How well do first-principles methods describe C22H16N2 (P-1)?

Volume. Calculations give 9.87 Å³/atom with r2SCAN+rVV10. Experiment gives 10.49 Å³/atom (173 K, diffraction).